DFT results

We ran PET-OMAD-S (machine-learned potential) on rock salt TaC (space group Fm-3m) (at 3 GPa) and found that its v_L (polycrystal) is 6.002 km s⁻¹, its S-wave velocity of the polycrystalline material is 3.285 km s⁻¹ and its Debye temperature from elastic constants is 492.8 K. Experimentally, TaC (NaCl type, Fm-3m) at ambient pressure has a Debye temperature of 459 K (298 K, diffraction, X-ray Debye-Waller factors).
When MgZnSc4O8 (space group F-43m) is calculated with MACE-MPA-0+D3(BJ) (machine-learned potential), the v_L (polycrystal) is 8.066 km s⁻¹, the S-wave velocity of the polycrystalline material is 4.286 km s⁻¹ and the Debye temperature from elastic constants is 622.9 K.
When B4P2AsSb (space group Pmm2) is calculated with GFN1-xTB (tight binding), the v_L (polycrystal) is 7.999 km s⁻¹, the S-wave velocity of the polycrystalline material is 4.957 km s⁻¹ and the Debye temperature from elastic constants is 687.0 K.
When ordered Hf0.75Ti0.25N (space group Pm-3m) is calculated with PET-OMat-S (machine-learned potential), the v_L (polycrystal) is 6.192 km s⁻¹, the S-wave velocity of the polycrystalline material is 3.495 km s⁻¹ and the Debye temperature from elastic constants is 516.9 K.
When Li3Cu (space group Pm-3m) is calculated with SevenNet-0 (machine-learned potential), the v_L (polycrystal) is 4.136 km s⁻¹, the S-wave velocity of the polycrystalline material is 1.777 km s⁻¹ and the Debye temperature from elastic constants is 241.5 K.
When antiperovskite Sr3PbO (space group Pm-3m) is calculated with revPBE (remark: doubtful), the v_L (polycrystal) is 3.781 km s⁻¹, the S-wave velocity of the polycrystalline material is 2.370 km s⁻¹ and the Debye temperature from elastic constants is 252.8 K.
We ran PET-MAD-S 1.6 (machine-learned potential) on InBr (space group Pm-3m) and found that its v_L (polycrystal) is 2.559 km s⁻¹, its S-wave velocity of the polycrystalline material is 1.238 km s⁻¹ and its Debye temperature from elastic constants is 131.2 K.
We ran PET-OMat-S (machine-learned potential) on Pt7Au (space group Fm-3m) and found that its v_L (polycrystal) is 3.784 km s⁻¹, its S-wave velocity of the polycrystalline material is 1.472 km s⁻¹ and its Debye temperature from elastic constants is 197.8 K.
We ran PET-OMat-S (machine-learned potential) on cubic perovskite KGeI3 and found that its v_L (polycrystal) is 3.024 km s⁻¹, its S-wave velocity of the polycrystalline material is 1.652 km s⁻¹ and its Debye temperature from elastic constants is 157.5 K.
We ran GGA-PBEsol on epsilon-FeSi and found that its v_L (polycrystal) is 8.211 km s⁻¹, its S-wave velocity of the polycrystalline material is 4.786 km s⁻¹ and its Debye temperature from elastic constants is 717.5 K. When FeSi (P213) is measured, the Debye temperature is 680 K (single crystal, from elastic constants, from measured low-temperature elastic constants).
We ran PET-OMat-S (machine-learned potential) on ZrN (space group Fm-3m) (on the lattice of TiN) and found that its v_L (polycrystal) is 9.747 km s⁻¹, its S-wave velocity of the polycrystalline material is 4.309 km s⁻¹ and its Debye temperature from elastic constants is 680.8 K. In experiments on unstrained ZrN (B1, Fm-3m), the Debye temperature is 515 K (calorimetric, computed per mole of metal atoms only, low-temperature specific heat).
We ran PET-OMAD-S (machine-learned potential) on Sr6N2BiAs (space group Fm-3m) (on the lattice of Sr6N2BiSb) and found that its v_L (polycrystal) is 4.543 km s⁻¹, its S-wave velocity of the polycrystalline material is 2.887 km s⁻¹ and its Debye temperature from elastic constants is 313.8 K.
We ran GFN1-xTB (tight binding) on face-centered cubic Ru and found that its v_L (polycrystal) is 5.901 km s⁻¹, its S-wave velocity of the polycrystalline material is 3.554 km s⁻¹ and its Debye temperature from elastic constants is 485.0 K. Experimentally, Ru (A3, P63/mmc) has a Debye temperature of 580 K. Experimentally, Ru (P63/mmc) has a longitudinal speed of sound of 6530 m/s. Experimentally, Ru (hcp, P63/mmc) has a transverse speed of sound of 3740 m/s.
We ran GGA-PBEsol on β-SnTe and found that its v_L (polycrystal) is 3.678 km s⁻¹, its S-wave velocity of the polycrystalline material is 2.172 km s⁻¹ and its Debye temperature from elastic constants is 228.3 K. Experimentally, SnTe (Fm-3m) has a longitudinal speed of sound of 3005 m/s, a transverse speed of sound of 1750 m/s (ultrasonic pulse echo) and a Debye temperature of 132 K (cubic).
We ran SevenNet-0 (machine-learned potential) on ZrTaCl6 (space group Fm-3m) and found that its v_L (polycrystal) is 4.265 km s⁻¹, its S-wave velocity of the polycrystalline material is 2.435 km s⁻¹ and its Debye temperature from elastic constants is 258.5 K.
We ran PET-OMat-S (machine-learned potential) on WCo2 (space group Fd-3m) and found that its v_L (polycrystal) is 5.307 km s⁻¹, its S-wave velocity of the polycrystalline material is 2.933 km s⁻¹ and its Debye temperature from elastic constants is 425.0 K.